| formula | space group | functional | result | expt. |
|---|---|---|---|---|
| Sc2V2O7 | C2/m | r²SCAN+U | mass density 3.60 g/cc; E_compound − E_competing phases 17 meV/atom | - |
| Cr2C | Pbcn, No. 60 | PBEsol | shear modulus of elasticity 151 GPa; modulus of elasticity 389 GPa | - |
| Al2SnTe | I-42d | AFQMC on cohesion (with the RPA's size correction) | AFQMC atomization energy per atom 3.43 eV atom⁻¹; relative correlation contribution to the cohesive energy 42.9 % | - |
| V3S | P42/nbc | r2SCAN | mean atomic volume 12.4 Å3/atom | V3S (I-42m): volume = 12.86 Å³/atom (diffraction) |